Computed values

When tin disulfide (#33) is calculated with PBEsol+D3(BJ) (remark: doubtful: it relaxed to a cell whose proportions differ from the given one's by over 8%), the volume is 24.3 Å³ per atom.
When AsGa6P2Sb3 (#12) (keeping the In6AsP2Sb3 lattice) is calculated with DFT (PBEsol), the density of states within about 0.4 eV of the Fermi level is 0.438 states/eV per atom.
We ran DFT (r2SCAN) on distrontium cuprate (#71) (uniaxial [001] strain of +2%) and found that its calculated band gap is 0.00 eV. Measurements on unstrained Sr2CuO3 (single-chain cuprate, Immm) find a band gap of 1.5 eV.
When PRh3Y (#107) is calculated with PET-OMAD-S (machine-learned potential), the lowest optical phonon at the zone centre (negative if imaginary) is 114.1 cm⁻¹.